DFT results

Ru4RhCoAl6 (space group #99), +2.25% biaxial strain in (001), no Poisson relaxation by PBE → theoretical band gap 0.00 eV
NaAgO (space group #139), I4/mmm before relaxation by HSE06@PBE → theoretical band gap 2.38 eV
Cs2InBiCl6 (space group #123) by revPBE+D3(BJ) → theoretical band gap 0.00 eV
ordered KCl0.5Br0.5 (space group #166), biaxial ε∥ = -3%, (0001) plane by PBE0@PBE → theoretical band gap 6.59 eV
argutite (GeO2), biaxial ε∥ = -1%, (100) plane by HSE06 → theoretical band gap 3.86 eV; vs experiment: unstrained GeO2 (rutile, P42/mnm): band gap 4.68 eV (10 K, optical absorption)
ordered In0.5Ga0.25Al0.25As (space group #6) by PBEsol → theoretical band gap 0.00 eV
BAs (space group #194), biaxial ε∥ = +1%, (0001) plane by GFN1-xTB (tight binding) → theoretical band gap 0.00 eV; vs experiment: unstrained BAs (F-43m): band gap 1.8 eV (approximate value)
Hg3SeTe2 (space group #156) by r2SCAN+D3(BJ) → theoretical band gap 0.00 eV
rutile HfO2 (space group P42/mnm) by GW (G0W0 from PBE) → theoretical band gap 5.41 eV; vs experiment: HfO2 (phase not stated): band gap 5.5 eV
FeI2, sheet, +1.2% biaxial strain in its plane by PW91 → theoretical band gap 0.00 eV
ordered In0.5Al0.5P0.5As0.5 (space group #25) by HSE06@PBE → theoretical band gap 1.80 eV
Ga2AlN3 (space group #156), biaxial ε∥ = +1.5%, (0001) plane by GLLB-SC → theoretical band gap 3.48 eV; vs experiment: Ga2AlN3 (alloy, P63mc): band gap 4.09 eV (film, photoluminescence peak)
Sb3AlB2P6 (space group #8), lattice parameters set to Ga3AlB2P6 values by PBE+D3(BJ) → theoretical band gap 0.00 eV
Nb2O5 (space group #10) by PBEsol → theoretical band gap 1.45 eV; vs experiment: band gap 3.1 eV (monoclinic, powder, diffuse reflectance spectroscopy)
rutile-type SiO2 by HSE06@PBE → theoretical band gap 7.31 eV; vs experiment: optical gap 8.75 eV (single crystal, 290 K, optical absorption threshold)
La2Co3Cu3 (space group #47) by LDA → theoretical band gap 0.00 eV
Li8TaO6 (space group R-3) by PBE → theoretical band gap 0.00 eV
MgTe3 (space group P-421m), -3% biaxial strain in the (001) plane by HSE06@PBE → theoretical band gap 0.79 eV
TiVC2 (space group #166), biaxial ε∥ = -1%, (11-20) plane by r2SCAN → theoretical band gap 0.00 eV
h-BN (space group P63/mmc), -1.6% uniaxial strain along [11-20] by LDA (remark: doubtful: the cell may not be fully relaxed) → theoretical band gap 3.39 eV; vs experiment: unstrained BN (hexagonal, P63/mmc): band gap 5.95 eV
ZrC2O6 (space group #21) by PW91 → theoretical band gap 2.91 eV
ordered NiGe0.25Si0.75 (space group #4) by PBEsol → theoretical band gap 0.00 eV
stannite-type Cu2ZnGeSe4 by PBE → theoretical band gap 0.00 eV; vs experiment: Cu2ZnGeSe4 (phase not stated): band gap 1.6 eV (direct)
ZnY6SiN8 (space group Pm) by HSE06 → theoretical band gap 2.27 eV
Al3PAsSb (space group #156), at 2 GPa by PBE → theoretical band gap 0.49 eV
ordered ZrS1.5Te0.5 (space group #31), biaxial ε∥ = -2%, (010) plane by rev-vdW-DF2 → theoretical band gap 0.00 eV
ordered Cd0.5Hg0.5Te (space group #115), at 2 GPa by PBEsol → theoretical band gap 0.00 eV
NbWS4, sheet, +1.2% biaxial strain in its plane by RPBE → theoretical band gap 0.00 eV
ThGeSe (space group #139), +2.4% strain applied along the [100] axis by r2SCAN → theoretical band gap 0.00 eV
TiMo (space group #65), +0.5% strain applied along the [010] axis by LDA → theoretical band gap 0.00 eV
AuIn3 (space group Immm), on the lattice of CuIn3 by r2SCAN+rVV10 → theoretical band gap 0.00 eV
Co9Cu5 (space group P3m1), -2.4% biaxial strain in the (0001) plane by r2SCAN → theoretical band gap 0.00 eV